DFT results

## Cu2Na2O6W (C2/m)
GGA-PBEsol results
V/N: 12.3 Å³ per atom

## GaAl3P2Sb2 (P-4m2), +3% biaxial strain in the (001) plane, other dimensions held
GW (G0W0 from PBE) results
calculated band-gap energy: 1.21 eV

## Co5Ir2Ni (C2/m), -0.8% uniaxial strain along [100]
GGA-PBEsol results
d_max from Ir to its first coordination shell: 2.576 angstrom
average lateral strain: 0.198 %

## rock-salt RbCl (Fm-3m)
DFT-LDA results
V/N: 32.5 Å³ per atom
observed: volume = 35.60 Å³/atom (diffraction)

## KMnP (P4/nmm), +3% biaxial strain in the (001) plane, other dimensions held
DFT-LDA results
remark: not the ground state
net spin moment: 0.53 Bohr magnetons per atom

## Ag2CuSn (P3m1), at 10 GPa
GGA-PBE results
V/N: 16.9 Å³ per atom

## InN3Sc2 (P-3m1)
SevenNet-l3i5 (machine-learned potential) results
c44: 83.35 GPa
Hill-averaged Poisson ratio: 0.268
v_L (polycrystal): 7.407 km s⁻¹
transverse wave speed c_T in a polycrystalline solid: 4.172 km s⁻¹
Debye temperature from elastic constants: 603.0 K

## Mg3Hg3As2P (P-6)
PET-OMat-S (machine-learned potential) results
arithmetic mean of the Voigt and Reuss shear moduli: 8.62 GPa
Young's modulus (Voigt–Reuss–Hill average): 24.47 GPa
c11: 70.37 GPa
c12: 53.24 GPa
c13: 35.82 GPa
c33: 69.18 GPa

## Ge2NBr, sheet, on the lattice of Ge2NI
HSE06@PBE results
electron affinity (EA): 3.98 eV

## Al4CdO8Zn (F-43m)
GGA-PBE results
a: 8.337 angstrom
density: 4.742 g/cm³
average distance from each atom to its closest neighbor: 1.958 angstrom

## In2SSe (P-1)
PBE+D3 results
calculated band-gap energy: 0.72 eV

## Zn2SSe (P3m1), +0.8% biaxial strain in the (0001) plane
LAK results
hole effective mass (harmonic mean over directions): 0.450 m_0

## HfMoP2 (Imm2), -2.4% uniaxial strain along [001]
SevenNet-0 (machine-learned potential) results
remark: doubtful: it relaxed to a cell whose proportions differ from the given one's by over 8%
ΔE vs. the undeformed cell: 3.748 meV per atom
σ_uniaxial (tensile > 0): -3.073 GPa

## BaO2 (Pnma)
GGA-PBEsol results
energy per atom referenced to the I4/mmm structure: 14.86 meV per atom

## Al2GaInP4 (P3m1)
DFT-LDA results
V/N: 21.0 Å³ per atom

## Fe4S3Te (P4mm), +1% biaxial strain in the (001) plane
PBE+D3(BJ) results
V/N: 16.8 Å³ per atom

## CaF2-type NiSi2, -1.5% uniaxial strain along [001]
PET-OMAD-S (machine-learned potential) results
ΔE vs. the undeformed cell: 1.134 meV per atom
σ_uniaxial (tensile > 0): -1.887 GPa

## K2NiAs2 (Cmcm), -2.4% biaxial strain in the (100) plane
DFT-LDA results
V/N: 23.7 Å³ per atom
observed: unstrained K2NiAs2 (Cmcm): volume = 26.32 Å³/atom (diffraction)

## O6Sr2TiZr (P4/mbm)
GGA-PBEsol results
remark: doubtful
hole effective mass (harmonic mean over directions): 1.030 m_0

## wurtzite CSn
PET-MAD-S 1.6 (machine-learned potential) results
V/N: 16.1 Å³ per atom

## BaCo2CN (Fmmm)
DFT-LDA results
remark: doubtful: it includes the strain energy of another functional's geometry
formation energy from the elements: -0.26 eV atom⁻¹

## K2FCl (P4/mmm)
DFT-LDA results
V/N: 23.6 Å³ per atom

## Cd2TeSe (P-4m2), -3.6% biaxial strain in the (110) plane, other dimensions held
r²SCAN results
average electron effective mass: 0.10 m_0

## GeO8Si3 (Immm)
GW (G0W0 from PBE) results
calculated smallest direct gap: 6.587 eV